Computed values

Formula, Symmetry, Case, Theory, Result, lab value
cubic germanium monotelluride, Fm-3m, -, vdW-DF3-opt2, volume per atom 27 Å³ per atom, volume = 27.27 Å³/atom (diffraction)
AuSnSb2, Cmmm, "(100) surface, 11.8 Å film", vdW-DF3-opt2, workfunction 4.3 eV, -